Benchmark for GdFe3 (R-3m)

### Volume
| source | value | notes |
|---|---|---|
| DFT (PBEsol) | 14.22 Å³/atom | calculated |
| PET-OMat-S (machine-learned potential) | 15.34 Å³/atom | calculated |
| experiment | 15.70 Å³/atom | diffraction |

### Net moment
| source | value | notes |
|---|---|---|
| DFT (PBEsol) | 2.932 μB/atom | calculated |
| PBEsol+U | 2.958 μB/atom | calculated |
| experiment | 0.4 μB | saturation moment per atom, PuNi3 type |